DFT results

InAg2Sb (space group R-3m) by WC => atomic volume 21.5 Å^3/atom
RbCoSe2 (space group I-4m2) by OFR2 => atomic volume 24.4 Å^3/atom
stannite-type Ag2ZnSnS4, +1.5% biaxial strain in the (001) plane by BEEF-vdW => atomic volume 24.4 Å^3/atom
SrFe2PAs (space group I4mm) by r²SCAN => atomic volume 17.2 Å^3/atom
In2Hf2O7 (space group C2/m) by SevenNet-l3i5 (machine-learned potential) => atomic volume 15.6 Å^3/atom
Ga2Al2P3Sb (space group R3m) by GGA-PBEsol => atomic volume 22.3 Å^3/atom
LaCuZnAl2 (space group I-4m2) by GGA-PBEsol => atomic volume 19.0 Å^3/atom
Zn2As (space group P4/nmm) by r2SCAN+rVV10 => atomic volume 17.0 Å^3/atom
beta-MgAgSb (space group P4/nmm), +0.75% biaxial strain in the (100) plane by HSE => atomic volume 22.5 Å^3/atom [experimental value: unstrained MgAgSb (I-4c2): volume 22.27 Å³/atom (diffraction)]
BaMg2Ge2 (space group I4/mmm) by r2SCAN+SOC => atomic volume 24.7 Å^3/atom [experimental value: volume 24.71 Å³/atom (diffraction)]
Y4HfZrN6 (space group C2/m) by PET-MAD-S 1.6 (machine-learned potential) => atomic volume 13.6 Å^3/atom
ordered Ba0.5Sr0.5F (space group C2/m) by r²SCAN => atomic volume 28.4 Å^3/atom
In3BN2SbP (space group Cm) by r²SCAN => atomic volume 18.7 Å^3/atom
ordered GdP0.75Sb0.25 (space group Cmmm) by r²SCAN => atomic volume 25.4 Å^3/atom
V2W (space group Fmmm) by GGA-PBEsol => atomic volume 13.8 Å^3/atom
Rb4AuI2Cl (space group P2/m) by GGA-PBEsol => atomic volume 42.9 Å^3/atom
Hf6Mn3Ni2Ir (space group Immm) by MACE-MPA-0 (machine-learned potential) => atomic volume 16.2 Å^3/atom
BiSbAlS4Br (space group Cm), -2.4% biaxial strain in the (001) plane by LDA => atomic volume 22.0 Å^3/atom
KNaCa2Br6 (space group R3) by HSE => atomic volume 33.8 Å^3/atom
Co2Ni3Cu (space group P4/mmm) by GGA-PBEsol => atomic volume 10.5 Å^3/atom
KClF2 (space group R-3m) by SevenNet-l3i5 (machine-learned potential) => atomic volume 22.5 Å^3/atom
CdAl2Te4 (space group P-42m) by PET-MAD-S 1.6 (machine-learned potential) => atomic volume 32.8 Å^3/atom
Hf2CP (space group P63/mmc) by HISS+SOC => atomic volume 15.0 Å^3/atom
In6PSb5 (space group C222), at 2 GPa by r2SCAN+SOC => atomic volume 32.1 Å^3/atom
In3Al2As5 (space group R3m), +1.5% uniaxial strain along [0001] by r2SCAN50 => atomic volume 25.6 Å^3/atom
Mg2Bi2AsP (space group C2) by TPSS => atomic volume 26.8 Å^3/atom
CuTaO3 (space group C2/m) by r²SCAN => atomic volume 13.7 Å^3/atom
HfVTi2N4 (space group Pmmm) by r²SCAN => atomic volume 9.9 Å^3/atom
Ba2Fe2Rh2BiAs3 (space group C2) by MACE-MPA-0 (machine-learned potential) (remark: doubtful: it relaxed to a cell whose proportions differ from the given one's by over 8%) => atomic volume 22.5 Å^3/atom
PbAg2SiSTe3 (space group Cm) by LDA => atomic volume 27.3 Å^3/atom
Ga3AlP2Sb2 (space group P3m1) by GGA-PBEsol => atomic volume 24.2 Å^3/atom
TiWCoCu (space group Pmmm) by HSE => atomic volume 13.1 Å^3/atom